BeZnSi$_{2}$P$_{4}$ (I-4, #82) by HSE06 with spin-orbit coupling where it matters, averaged at 300 K, over all directions → direction-averaged hole mass from HSE06 0.53 m_e
zirconium(III) nitride (P6$_{3}$/mmc, #194) by r2SCAN → enthalpy of formation -1.96 eV atom⁻¹ [experiment: ZrN (Fm-3m): formation enthalpy -87 kcal/mol (298 K)]
Mg$_{2}$Rh$_{3}$As$_{3}$ (Immm, #71) by r2SCAN → theoretical energy band gap 0.00 eV
Ag$_{2}$BeGeS$_{4}$ (I-42m, #121) by HSE06 → enthalpy of formation -0.48 eV atom⁻¹
cubic ruthenium tetraoxide by r²SCAN+rVV10 → bulk modulus K 17 GPa
FeCo$_{4}$Ga (C2/m, #12) by r2SCAN → mass density 8.71 g cm⁻³, decomposition energy (negative if stable) 57 meV atom⁻¹, atomisation energy per atom 4.52 eV atom⁻¹, DOS(E$_{F}$) 0.68 per eV per atom
(110)-oriented aluminium trichloride surface (C2/m, #12) by r²SCAN+rVV10 → γ$_{surf}$ 0.27 J/m^2
(10-10)-oriented TmBiO$_{3}$ surface (R3c, #161) by r2SCAN → γ$_{surf}$ 1.02 J/m^2
magnetite (Fe3O4) (Fd-3m) by r2SCAN → largest local moment 3.62 μ_B, magnetization 0.64 T, magnitude of the spin polarisation P at the Fermi energy 100 %, energetic preference for ferromagnetism over the lowest-lying alternative ordering -241 meV per magnetic atom [experiment: ordered moment 4 μB (powder, for Fe, 298 K, A (tetrahedral) site, room temperature uncertain), saturation magnetisation 0.603 T (magnetite, 298 K)]
YZn$_{3}$ (Pnma, #62) by r2SCAN → mean atomic volume 18.0 Å^3/atom [experiment: volume 18.62 Å³/atom (diffraction)]
Ca$_{16}$Mg$_{7}$MoBi$_{16}$ (P1, #1) by r²SCAN+rVV10 → magnetic moment per atom 0.00 μ_B/atom
(110)-oriented Sc$_{6}$Cu$_{2}$O surface (P2$_{1}$/c, #14) by r2SCAN → γ$_{surf}$ 1.65 J/m^2